DFT results

Crystal; Space group; System; Theory; Calculated direct gap E_g,dir [eV]; lab value
BaLa2SnO6; R3, No. 146; +1.5% uniaxial strain along [0001]; RS-DDH; 5.729; -
SrCrO4 (strontium chromate); I41/amd, No. 141; on the lattice of CaCrO4; DFT-PBEsol; 2.337; -
Sr2ScNbO6; Fm-3m, No. 225; on the lattice of Ba2ScNbO6; DFT-PBEsol; 2.685; -
Sc2SiGeO7; Cm; -0.75% biaxial strain in the (001) plane; DFT-r2SCAN; 5.218; -
Sn2TiS2Se4; P-3m1, No. 164; -1.5% biaxial strain in the (0001) plane; CAM-B3LYP; 3.177; -
Mg3N2 (magnesium nitride); R-3c, No. 167; +1% uniaxial strain along [0001]; TASK; 2.696; unstrained Mg3N2 (Ia-3): band gap = 2.8 eV
Zn2SnSe4; I-4; -; DFT-HSE06; 1.754; -
cubic perovskite CsMgCl3; Pm-3m; at 2 GPa; rSCAN; 5.428; CsMgCl3 (P63/mmc) at ambient pressure: band gap = 8.5 eV
TaBiV2O10; Amm2, No. 38; -; TASK; 1.833; -
AgGa3As2S2; P-4m2; on the lattice of AgGa3As2Se2; LC-ωPBE; 5.772; -
chalcopyrite zinc tin phosphide; I-42d, No. 122; +0.8% biaxial strain in the (100) plane; DFT-HSE06; 1.573; unstrained ZnSnP2 (chalcopyrite, I-42d): band gap = 1.66 eV (at Γ)
Na3TaSSe3; R3m, No. 160; on the lattice of Ag3TaSSe3; HLE16; 2.749; -